Computed values

With r2SCAN, we obtain for KO$_3$W [P6$_3$/mmc, hexagonal] a formation energy per atom of -2.27 eV per atom. Calculations on NTe$_3$Th [P4/nmm, tetragonal] with r²SCAN+rVV10 yield a formation energy per atom of -0.94 eV per atom. Calculations on KLaO$_{16}$Zr$_7$ [R3, rhombohedral] with r2SCAN yield a formation energy per atom of -3.65 eV per atom. With HSE06, we obtain for Nd$_2$O$_{12}$W$_3$ [C2/c, monoclinic] a formation energy per atom of -2.66 eV per atom. Measurements on it find a formation enthalpy of -4580.6 kJ/mol. Calculations on Cs$_4$Li$_3$MgSbTe$_3$ [C2/m, monoclinic] with HSE06+D3 yield a formation energy per atom of -1.11 eV per atom. With HSE06, we obtain for In$_2$MgSe$_4$ [I$\bar{4}$, tetragonal] a formation energy per atom of -0.89 eV per atom. Calculations on LaS$_6$ScZr$_2$ [C2/m, monoclinic] with r2SCAN yield a formation energy per atom of -2.07 eV per atom. Calculations on CuGa$_8$Li$_7$S$_{16}$ [P$\bar{4}$, tetragonal] with r²SCAN+rVV10 yield a formation energy per atom of -1.13 eV per atom. With r2SCAN, we obtain for ZnBeSi2N4 [Pna21] a formation energy per atom of -1.15 eV per atom. Calculations on C$_3$In$_2$Zr$_4$ [P$\bar{3}$m1, trigonal] with r²SCAN+rVV10 yield a formation energy per atom of -0.82 eV per atom. Calculations on Nb$_2$SbTi$_4$W [I4/mmm, tetragonal] with r2SCAN yield a formation energy per atom of -0.11 eV per atom. Calculations on GeNi$_6$Pt [P4/mmm, tetragonal] with r2SCAN yield a formation energy per atom of -0.12 eV per atom. With HSE06, we obtain for La$_2$O$_7$Zr$_2$ pyrochlore a formation energy per atom of -3.65 eV per atom. Experimentally, La2O7Zr2 (Fd-3m) has a formation enthalpy of -4102 kJ/mol (powder, 298 K, high-temperature oxide melt drop solution calorimetry). With r2SCAN, we obtain for Cu$_2$La$_2$Ru [Cmcm, orthorhombic] a formation energy per atom of -0.18 eV per atom. With r2SCAN, we obtain for Ni2Pt2Zn3Ge [P4/mmm] a formation energy per atom of -0.39 eV per atom. With r2SCAN, we obtain for AgSe$_2$Tm [P$\bar{4}$2$_1$m, tetragonal] a formation energy per atom of -1.42 eV per atom. Calculations on TaTe$_4$Tl$_3$ [I$\bar{4}$3m, cubic] with r²SCAN+rVV10 yield a formation energy per atom of -0.35 eV per atom. With r2SCAN, we obtain for CHf$_2$Mg$_2$ [P$\bar{3}$m1, trigonal] a formation energy per atom of -0.46 eV per atom. With HSE06+D3, we obtain for As$_2$Te$_3$ [P2$_1$/c, monoclinic] a formation energy per atom of 0.03 eV per atom. Measurements on As2Te3 (C2/m) find a formation enthalpy of -9 kcal/mol (298 K). With r2SCAN, we obtain for PbAl2O(BO3)2 [R-3c] a formation energy per atom of -2.67 eV per atom. With HSE06, we obtain for GdH$_3$Lu$_2$O$_3$ [P$\bar{6}$, hexagonal] a formation energy per atom of -2.32 eV per atom. Calculations on Ba2Pt3O8 [R-3m] with r2SCAN yield a formation energy per atom of -1.42 eV per atom. Calculations on ordered Ta$_{0.25}$Nb$_{0.75}$N [P$\bar{6}$, hexagonal] with r2SCAN yield a formation energy per atom of -1.35 eV per atom. Calculations on Ga$_2$Rh$_3$Ti [Cmmm, orthorhombic] with PBEsol yield a formation energy per atom of -0.80 eV per atom.